{"compound": "Ba2NdN2", "space_group": "Immm", "method": "r2SCAN+rVV10", "bulk modulus [GPa]": 50}
{"compound": "ordered Hf0.5Zr0.5C", "space_group": "R-3m", "method": "r²SCAN", "bulk modulus [GPa]": 238}
{"compound": "Y3Pd20Si6", "space_group": "Fm-3m", "method": "r²SCAN", "bulk modulus [GPa]": 167}
{"compound": "Dy3ScS6", "space_group": "Ia-3", "method": "r²SCAN", "bulk modulus [GPa]": 71}
{"compound": "NbNiSi", "space_group": "Pnma", "method": "r²SCAN", "bulk modulus [GPa]": 222}
{"compound": "ordered ZrGe0.5Si0.5Se", "space_group": "Immm", "method": "r²SCAN", "bulk modulus [GPa]": 110}
{"compound": "ThCoNiGa2", "space_group": "P4/nmm", "method": "r²SCAN", "bulk modulus [GPa]": 121}
{"compound": "scheelite-type rubidium perrhenate", "measured": "bulk modulus 19.5 GPa (synchrotron powder XRD in a diamond-anvil cell)", "method": "r²SCAN", "bulk modulus [GPa]": 22}
{"compound": "K4Ba8SbAs3O4", "space_group": "Pm", "method": "r2SCAN+rVV10", "bulk modulus [GPa]": 39}
{"compound": "Co3Si", "space_group": "P6_3/mmc", "method": "r²SCAN", "bulk modulus [GPa]": 216}
{"compound": "NaTa2N3", "space_group": "P-3m1", "method": "r²SCAN", "bulk modulus [GPa]": 175}
{"compound": "Tl2GeO3", "space_group": "Cmce", "method": "r²SCAN", "bulk modulus [GPa]": 18}
{"compound": "SrNd2Ga2O7", "space_group": "P1", "method": "r²SCAN", "bulk modulus [GPa]": 160}
{"compound": "GdFeSc30Te16Se32", "space_group": "Fmm2", "method": "r2SCAN+rVV10", "bulk modulus [GPa]": 48}
{"compound": "Cd3Al2Sn3As8", "space_group": "I-43m", "method": "r2SCAN+rVV10", "bulk modulus [GPa]": 60}
{"compound": "Ca3Fe2Si3O12", "space_group": "Ia-3d", "measured": "bulk modulus 159 GPa (garnet, 300 K, natural sample, K' fixed at 4, high-pressure compression)", "method": "r2SCAN+U", "bulk modulus [GPa]": 155}
{"compound": "La2Zr2O5SeS", "space_group": "I4mm", "method": "r²SCAN", "bulk modulus [GPa]": 117}
{"compound": "Nb11Pd", "space_group": "P4/mmm", "method": "r²SCAN", "bulk modulus [GPa]": 180}
{"compound": "Na8Ta9N18", "space_group": "C2/m", "method": "r²SCAN", "bulk modulus [GPa]": 125}
{"compound": "MgGe(SO4)3", "space_group": "R3c", "method": "r²SCAN", "bulk modulus [GPa]": 77}
{"compound": "uranyl selenate (UO2(SeO4))", "space_group": "P2_1/c", "method": "r2SCAN+D4", "bulk modulus [GPa]": 27}
{"compound": "Pd3S2", "space_group": "R32", "method": "r²SCAN", "bulk modulus [GPa]": 113}
{"compound": "Ti3W3Be4Si2", "space_group": "Amm2", "method": "r²SCAN", "bulk modulus [GPa]": 198}
{"compound": "LiMg2NiO4", "space_group": "C2/m", "method": "r2SCAN+U", "bulk modulus [GPa]": 155}